Calculated properties

Task: estimate the PET-OMat-S (machine-learned potential) result for ZnP2O6 in Cc.
Answer: mean atomic volume 14.1 Å^3/atom
Experimentally, it has a volume of 13.17 Å³/atom (293 K, diffraction).

Q: What does PBEsol give for CaAl₂TiO₆ in P4/mmm?
A: The mean atomic volume is 9.5 Å^3/atom.